According to r2SCAN+rVV10, La2O3Y (C2/m) has a B_0 of 126 GPa. At the r2SCAN meta-GGA level, NY2 (R-3m) shows a B_0 of 80 GPa. At the r2SCAN+rVV10 level, Bi5HgSr8 (I-4) shows a B_0 of 30 GPa. At the r2SCAN+rVV10 level, IrSe16W7 (Amm2) shows a B_0 of 51 GPa. At the r2SCAN meta-GGA level, NdPd2Pt3 (P6/mmm) shows a B_0 of 181 GPa. According to r2SCAN meta-GGA, B12U (Fm-3m) has a B_0 of 234 GPa. In the lab, it shows a bulk modulus of 249 GPa. According to r2SCAN meta-GGA, GeMo7W24 (Fm-3m) has a B_0 of 305 GPa. At the r2SCAN meta-GGA level, BiCu7O12 (Im-3) shows a B_0 of 205 GPa. At the r2SCAN meta-GGA level, Al3CaPd2 (P6/mmm) shows a B_0 of 102 GPa. At the r2SCAN meta-GGA level, CdInIr (Pmmm) shows a B_0 of 120 GPa. According to r2SCAN+U+rVV10, Bi3Ni4O12Sc (P1) has a B_0 of 153 GPa. At the r2SCAN+rVV10 level, Th5Ge3 (P63/mcm) shows a B_0 of 86 GPa. At the r2SCAN+rVV10 level, Ge3Se4 (P2_12_12_1) shows a B_0 of 28 GPa. According to r2SCAN meta-GGA, Ga2O8V3 (P6_3mc) has a B_0 of 193 GPa. According to r2SCAN+rVV10, AlNO2Zn2 (Cmc2_1) has a B_0 of 167 GPa. According to r2SCAN meta-GGA, CaAg4MgS4 (P-3m1) has a B_0 of 70 GPa. According to r2SCAN meta-GGA, Fe3Pt4Al (Pmmm) has a B_0 of 213 GPa. At the r2SCAN meta-GGA level, L12 Pt3Zn (Pm-3m) shows a B_0 of 236 GPa. At the r2SCAN meta-GGA level, Al2B2Mn3 (Cmmm) (spin polarisation off) shows a B_0 of 226 GPa. At the r2SCAN meta-GGA level, GaNaP (C2/m) shows a B_0 of 43 GPa. According to r2SCAN+rVV10, chalcopyrite As2CdGe (I-42d) has a B_0 of 64 GPa. When it is measured, the bulk modulus is 69.7 GPa. According to r2SCAN meta-GGA, LaO3Sr2 (Immm) has a B_0 of 106 GPa. According to r2SCAN meta-GGA, Mn2O5Sc (Cmcm) has a B_0 of 164 GPa. According to r2SCAN+rVV10, CeP (Fm-3m) has a B_0 of 66 GPa. At the DFT (PBEsol) level, MnO24Pb7Zr8 (Pm) shows a B_0 of 132 GPa. At the r2SCAN+rVV10 level, ordered Sr0.5Ca0.5CO3 (Pmc2_1) shows a B_0 of 80 GPa. At the DFT (PBEsol) level, AsSc2Se (R-3m) shows a B_0 of 90 GPa. At the r2SCAN meta-GGA level, Cu7Nb6 (R-3m) shows a B_0 of 179 GPa. At the r2SCAN+U level, Pt2AlCrO8 (Immm) shows a B_0 of 243 GPa. At the r2SCAN+rVV10 level, Mg2In2Te5 (P-3m1) shows a B_0 of 30 GPa. At the r2SCAN+U level, Cu2NbO8Sr2Y (P4/mmm) shows a B_0 of 151 GPa. According to DFT (PBEsol), AlTa2O6 (P42/mnm) has a B_0 of 249 GPa.